DFT results

1. CoPdZrO6 (P21): r2SCAN+U (remark: the magnetic order is undecided) largest atomic moment 0.39 μB, magnetisation 0.13 T, size of the spin polarisation at Fermi level 100 %, lead of parallel spins over the best other order 0.0 meV per magnetic atom
2. V6Fe12Ga5Ge (Cmmm): r2SCAN largest atomic moment 2.15 μB, magnetisation 0.00 T, size of the spin polarisation at Fermi level 0.00 %
3. Sc2CrN3 (P-3m1): r2SCAN largest atomic moment 2.33 μB, magnetisation 0.00 T, lead of parallel spins over the best other order -124 meV per magnetic atom
4. MnZn2As2 (Ima2): r2SCAN largest atomic moment 4.01 μB, magnetisation 0.00 T, lead of parallel spins over the best other order -188 meV per magnetic atom
5. NbV2Ga (P4_2/mmc): r2SCAN largest atomic moment 1.49 μB, magnetisation 0.00 T, size of the spin polarisation at Fermi level 0.00 %, lead of parallel spins over the best other order -41 meV per magnetic atom
6. TiCrCuAl (F-43m): PBEsol largest atomic moment 0.47 μB, magnetisation 0.12 T, size of the spin polarisation at Fermi level 56 %, lead of parallel spins over the best other order 7 meV per magnetic atom
7. HoCdMnScO6 (P-1): r2SCAN+U (remark: 4f moments left out) largest atomic moment 2.60 μB, magnetisation 0.00 T, lead of parallel spins over the best other order -4 meV per magnetic atom
8. Nb4Tc2O15 (P-1): r2SCAN largest atomic moment 1.35 μB, magnetisation 0.00 T, lead of parallel spins over the best other order -132 meV per magnetic atom
9. Cu3SnO5 (P1): r2SCAN+rVV10 largest atomic moment 0.69 μB, magnetisation 0.00 T, lead of parallel spins over the best other order -19 meV per magnetic atom
10. ZrFeSi (P4/nmm): r2SCAN largest atomic moment 2.58 μB, magnetisation 0.59 T, size of the spin polarisation at Fermi level 9 %, lead of parallel spins over the best other order 17 meV per magnetic atom
11. LiFeP2O7 (lithium iron(III) pyrophosphate) (C2): r2SCAN+U largest atomic moment 3.75 μB, magnetisation 0.00 T, lead of parallel spins over the best other order -124 meV per magnetic atom; vs experiment: LiFeP2O7 (P21): ordered moment 4.6 μB (for Fe, at 1.5 K)
12. CuTiO3 (copper titanate) (Cc): r2SCAN+U largest atomic moment 0.64 μB, magnetisation 0.00 T, lead of parallel spins over the best other order -14 meV per magnetic atom
13. MnScThO5 (P-1): r2SCAN+U largest atomic moment 3.30 μB, magnetisation 0.00 T, lead of parallel spins over the best other order -9.8 meV per magnetic atom
14. SrFeAsO (P4/nmm): r2SCAN largest atomic moment 2.93 μB, magnetisation 0.05 T, size of the spin polarisation at Fermi level 61 %, lead of parallel spins over the best other order -285 meV per magnetic atom
15. FeIr (P-6m2): r2SCAN largest atomic moment 2.97 μB, magnetisation 0.00 T, size of the spin polarisation at Fermi level 0.00 %, lead of parallel spins over the best other order -216 meV per magnetic atom
16. Zr2VCrAs2 (Immm): r2SCAN largest atomic moment 2.66 μB, magnetisation 0.11 T, size of the spin polarisation at Fermi level 14 %